Simulation summary

compound, space group, case, lab value, method, remark, result
TiRuAl2, F-43m, at 12 GPa, -, DFT-PBEsol, -, lowest ω_opt(Γ) (< 0 if imaginary) 222.6 cm⁻¹; average κL at room temperature 21.78 W/m·K; direction-averaged lattice contribution to the thermal conductivity at room temperature with every element isotopically pure 22.66 W/m·K
tetragonal La2AlTe, "P4/mmm, tetragonal", keeping the La2GaTe lattice, -, DFT-r2SCAN, -, mean NN distance 3.202 Å; mean distance d_avg of the 6 nearest atoms from the Al site 3.205 Å
orthorhombic Mg3ZnO2S2, "Pmm2, orthorhombic", -, -, HISS, doubtful: the cell and its end members may not have kept one structure, "E_mix (ref. Mg2OS and Zn2OS, both Pmmn) -31.96 meV/atom"
cubic HfGe, "Fm-3m, cubic", -, -, TM, -, DOS within ~0.2 eV of EF 0.259 states/eV per atom; Fermi velocity averaged over the Fermi surface 5.074 10⁵ m/s
MgHfPtZn, F-43m, -, -, PBEsol+SOC, -, lowest ω_opt(Γ) (< 0 if imaginary) 97.36 cm⁻¹
monoclinic Sb2STeSe, "P2/m, monoclinic", -, -, DFT-HSE06, -, theoretical band-gap energy 0.24 eV
trigonal Ca2Au2PSb, "P3m1, trigonal", -, -, DFT-PBEsol, -, DOS within ~0.2 eV of EF 0.136 states/eV per atom; isotropic shear modulus μ (Hill approximation) 30.48 GPa; E_VRH 78.23 GPa; elastic modulus C11 147.9 GPa; elastic modulus C12 84.50 GPa; elastic modulus C13 29.90 GPa
trigonal AlB3P2As2, "P3m1, trigonal", +2% biaxial (0001) strain at constant perpendicular cell length, -, PET-OMat-S (machine-learned potential), without LO-TO splitting, top zone-centre optical mode 712 cm⁻¹
rhombohedral CaSb2ZrO6, "R3, rhombohedral", -, -, MACE-MPA-0 (machine-learned potential), -, elastic modulus C44 13.67 GPa; Poisson's ratio (Voigt–Reuss–Hill average) 0.303; polycrystalline P-wave velocity 4.066 km/s; transverse sound velocity vt of the polycrystalline aggregate 2.160 km/s; Debye temperature from elastic constants 278.3 K
tetragonal IrO2, "P4_2/mnm, tetragonal", -, "resistivity 28 μΩ cm (rutile, single crystal, in the basal plane, 300 K, resistivity), resistivity 49 μΩ cm (rutile, single crystal, along c, 300 K, resistivity)", DFT-PBEsol, -, basal-plane resistivity due to electron-phonon scattering at room temperature 6.901 micro-ohm cm; 300 K lattice-scattering resistivity along c 11.12 micro-ohm cm; dimensionless electron–phonon coupling λel-ph 0.155; electronic mean free path ℓ at room temperature 16.45 nm
Ir5Pt3, P4/mmm, -, -, DFT (LDA), -, DOS within ~0.2 eV of EF 1.285 states/eV per atom
monoclinic Cu2PbO2, "C2/c, monoclinic", -, "band gap 1.7 eV (powder, optical measurement)", DFT-HSE06, -, theoretical band-gap energy 1.62 eV